First-principles data

## NaCdSbS3 [C2/c]
HSE06 results
volume per atom: 24 Å^3/atom

## tetragonal InNi2Pu2(100) surface [P4/mbm, no. 127], 3.5 Å thick layer
r2SCAN results
remark: not the ground state
work function: 2.7 eV

## cubic AuIn3Ag12 [Im-3m, no. 229]
r2SCAN results
volume per atom: 18 Å^3/atom

## Pb4CdTe5 [C2/m]
MACE-MPA-0 (machine-learned potential) results
volume per atom: 34 Å^3/atom

## monoclinic wolframite scandium niobate
GAM results
calculated min. direct gap: 3.536 eV
measured: optical gap 4.8 eV (from a fit with excitons, not a Tauc plot, at room temperature, by diffuse reflectance, on a powder)

## tetragonal Ga2AuPtLa [P4/nmm, no. 129]
PBEsol results
lowest optical-branch frequency at the BZ center (negative for an imaginary mode): 47.42 cm-1

## orthorhombic Ir2Ru3Sc6 [Immm, no. 71]
r2SCAN results
average distance between Ru and its 8 nearest neighbours: 2.763 Å

## Zr2Ti2VC5 [R-3m], B substituting for C (next to 3 Ti and 3 Zr), 1 in 20
SOGGA results
substitution energy: 1.0 eV